{"compound": "RbHg5Br11", "space_group": "C2/m", "method": "r²SCAN+rVV10", "energy above the convex hull [meV/atom]": 1, "cohesive energy Ec [eV/atom]": 1.95, "crystallographic density Dx [g/cc]": 6.09, "heat of formation with spin-orbit effects included [eV/atom]": -0.718}
{"compound": "UIr2", "space_group": "Fd-3m, no. 227", "experiment": "volume 17.64 Å³/atom (diffraction)", "method": "r2SCAN meta-GGA", "average volume per atom [Å^3/atom]": 17.8}